RuFeBr₃Cl₃ (P3)
functional: r2SCAN+U
D_calc: 3.89 g cm⁻³

BiCuSe2 (R-3m)
functional: HSE
computed energy gap: 0.54 eV

Li₄CoO₄ (lithium cobalt oxide) (Cmcm)
functional: GGA-PBE
average volume per atom: 10.0 Å³ per atom

hexagonal TiZnO₃
functional: r2SCAN+U
D_calc: 5.18 g cm⁻³
formation energy with respect to competing phases: 11 meV atom⁻¹
experiment: density = 5.16 g/cm³

ordered Cs₀.₂Rb₀.₈Br (Cmcm)
functional: r2SCAN+rVV10
D_calc: 3.39 g cm⁻³
formation energy with respect to competing phases: 33 meV atom⁻¹
cohesive energy of the solid: 3.12 eV per atom

Cs₃PO₄ (I4̄2m)
functional: G0W0 with the Bethe-Salpeter equation (from r2SCAN)
lowest G₀W₀-BSE excitation energy at Q = 0: 5.56 eV
computed exciton binding energy included in the optical gap: 0.76 eV

CsBa₂Ta₃O₁₀ (cesium barium tantalum oxide) (Amm2)
functional: r²SCAN
magnetization M: 0.00 μB/atom

La2NiMnO6 (P21/c)
functional: r²SCAN
magnetization M: 0.50 μB/atom
experiment: saturation moment per atom = 0.45 μB (cation-ordered double perovskite, powder, 5 K, magnetometry)

K2PdI2Br4 (Imm2)
functional: HSE
computed direct band gap: 0.65 eV

SrRh₄SnAs₂ (strontium rhodium tin arsenide) (P4/mmm), NM calculation
functional: r²SCAN
average volume per atom: 18.7 Å³ per atom

LaTiO₃ (lanthanum titanium oxide) (Imma)
functional: r²SCAN
average volume per atom: 12.4 Å³ per atom
experiment: LaTiO3 (Pm-3m): volume = 12.05 Å³/atom (diffraction)

CuSiO₃ (Pmma)
functional: r2SCAN+D4
D_calc: 4.11 g cm⁻³